Simulation summary

SrF2 (strontium difluoride) (space group P-62m) by PBEsol => wavenumber of the lowest-lying optical phonon at the Brillouin zone centre (negative if imaginary) 57.85 cm^-1, relative permittivity ε_r (electronic contribution, averaged over directions) 2.477, long-wavelength refractive index n_∞ averaged over polarisation directions 1.574, birefringence (n_e − n_o) -0.013; vs observed: SrF2 (Fm-3m): electronic permittivity 2.07 (on a single crystal), refractive index 1.44 (nominal over transparency range)
Mg3CdO4 (space group P4/mmm) by r²SCAN => volume 10.5 Å^3/atom
Cu2AuIn (space group P4/mmm) by PBEsol => compression modulus 138 GPa
Cd4Zn2Se5Te (space group Cm) by BLYP+D3(BJ) => electron band mass 0.07 m₀
Ge3Si2 (space group R-3m) by PET-OMat-S (machine-learned potential) (remark: without LO-TO splitting) => highest phonon wavenumber at q = 0 (without LO–TO splitting) 456 cm^-1
BaAl2Se4 (space group Cccm), at the lattice parameters of BaAl2S4 by r²SCAN => average nearest-neighbor distance 2.479 Å, average of the 2 shortest interatomic distances from the Se site 2.366 Å
Ba3Hf2O7 (space group I4/mmm), (100) in-plane biaxial strain of +1.5%, no out-of-plane cell relaxation by r²SCAN => elastic strain energy 6.892 meV/atom, mean in-plane stress (negative in compression) 4.424 GPa
Cu6TaVTe8 (space group P-4m2) by r²SCAN => hole eff. mass (directional harmonic avg.) 0.428 m₀
MgZn2As2 (space group P-3m1) by HSE06 (remark: doubtful: it includes the strain energy of another functional's geometry) => E_f -0.44 eV per atom
HfV2TaC4 (space group Pmm2) by r²SCAN => volume 10.4 Å^3/atom
TaZrWSi6 (space group Fmm2) by rSCAN => volume 14.8 Å^3/atom
Co2Fe3 (space group C2/m) by HSE06 => net magnetization 2.53 μB/atom
Lu3TeS2 (space group P-3m1) by HSE06 => computed bandgap energy 0.00 eV
Pb3Si5 (space group R3m) by MACE-MPA-0 (machine-learned potential) => compression modulus 59 GPa
open-framework elemental silicon (Si24) (space group Cmcm), +3.38% shear deformation between [010] and [001] by r2SCAN+rVV10 => elastic strain energy 2.734 meV/atom, tangential stress 1.201 GPa
HgSn3Te3Se (space group Amm2), on the lattice of PbSn3Te3Se by HISS => mean density of states in a window of roughly ±0.2 eV centred on E_F 0.016 states/eV per atom
RbIrS2 (space group P-3m1) by LDA (remark: without LO-TO splitting) => highest phonon wavenumber at q = 0 (without LO–TO splitting) 356 cm^-1
GaAl3PAs3 (space group Amm2), (001) in-plane biaxial strain of +3%, no out-of-plane cell relaxation by GLLB-SC => computed minimum direct band gap 1.621 eV
SrAu5 (space group P6/mmm), at the lattice parameters of SrPt5 by HSE12 => mean density of states in a window of roughly ±0.2 eV centred on E_F 0.286 states/eV per atom
SrMgZnGa2 (space group I-4m2), (110) in-plane biaxial strain of -0.75% by r2SCAN+SOC => computed bandgap energy 0.00 eV
monoclinic copper germanium sulphide, (010) in-plane biaxial strain of +0.5% by HSE06 => computed bandgap energy 1.32 eV; vs observed: unstrained Cu2GeS3 (Cc): band gap 1.59 eV (exciton photoluminescence)
FrLuSe2 (space group R-3m), (10-10) in-plane biaxial strain of -0.8% by PBEsol => wavenumber of the lowest-lying optical phonon at the Brillouin zone centre (negative if imaginary) 46.33 cm^-1, relative permittivity ε_r (electronic contribution, averaged over directions) 6.293, long-wavelength refractive index n_∞ averaged over polarisation directions 2.509
HgIn4Sb4S (space group R3m), uniaxial strain ∥ [1-100]: -1% by HSE12 => volume 33.0 Å^3/atom
RbY2TlS4 (space group P-6m2) by SCAN (remark: doubtful: it includes the strain energy of another functional's geometry) => E_f -1.96 eV per atom